crystal; symmetry; case; theory; remark; result; experiment
Au₆Sn₅; No. 15; -; r²SCAN; -; "cell length a 12.04 angstrom; length of lattice vector b 7.586 angstrom; c-axis lattice parameter 10.97 angstrom; ρ 11.87 g cm⁻³; average nearest-neighbour interatomic distance 2.755 angstrom; conventional-cell β 97.45 °"; -
HfGe2SiO8; Cmmm; -; PBEsol; -; theoretical min. direct gap 2.307 eV; -
chalcopyrite CuAlS₂; -; +2% biaxial strain parallel to (110); PBEsol; -; "optical transition energy (median) 5.864 eV; total energy per atom referenced to zero strain 6.871 meV atom⁻¹; direction-averaged in-plane stress σip (positive for tension) 3.100 GPa"; -
NdZnIn₃; No. 107; -; mBEEF; -; magnetic moment per atom 0.71 μB per atom; -
Al4PAsBiSb; Pm; -; PET-MAD-S 1.6+D3(BJ) (machine-learned potential); -; lowest Γ-point phonon frequency excluding acoustic modes (imaginary reported as negative) 43.14 1/cm; -
Pd₂In₃; No. 164; -3% biaxial strain parallel to (101̄0); revTPSS; -; average DOS within approximately ±0.2 eV of the Fermi level 0.290 states/eV per atom; -
TaNiCo₄; No. 216; with the lattice vectors of TaIrCo₄; BLYP; -; magnetic moment per atom 0.68 μB per atom; -
Cu3BiS4; P-43m; -; LDA; -; average DOS within approximately ±0.2 eV of the Fermi level 0.606 states/eV per atom; -
VMo₇; No. 123; -; PET-OMat-S (machine-learned potential); without LO-TO splitting; top zone-centre optical mode 267 1/cm; -
Ca2TeCl2; P-3m1; -; rev-vdW-DF2; -; conduction-band effective mass 0.55 m_0; -
MnBiO₄; No. 141; FM configuration; r²SCAN0; -; theoretical E_gap 1.30 eV; -
Y2FeC; Immm; spins alternating (001) planes; PBEsol; -; "average DOS within approximately ±0.4 eV of the Fermi level 0.863 states/eV per atom; largest on-site spin moment 0.714 μ_B; E − EFM (reference started ferromagnetic) 7.02 meV per Fe atom"; -
Ca₂Ta₂O₇; No. 227; +1% biaxial strain parallel to (001); PET-OMAD-S (machine-learned potential); -; mean atomic volume 13.0 Å³ per atom; unstrained Ca2Ta2O7 (Fd-3m): volume 12.67 Å³/atom (diffraction)
BaCu₂Ga; No. 166; -; TM; -; "average DOS within approximately ±0.2 eV of the Fermi level 0.531 states/eV per atom; average electron speed at the Fermi level 5.453 10⁵ m/s"; -
BaLuO₆I; No. 149; -; HSE06; doubtful; harmonic average of the effective mass of holes over crystal directions 1.541 m_0; -
WMoP2Sb2; Cm; +2.4% biaxial strain in the (001) plane, other dimensions held; MACE-MPA-0 (machine-learned potential); -; "total energy per atom referenced to zero strain 18.42 meV atom⁻¹; direction-averaged in-plane stress σip (positive for tension) 6.515 GPa"; -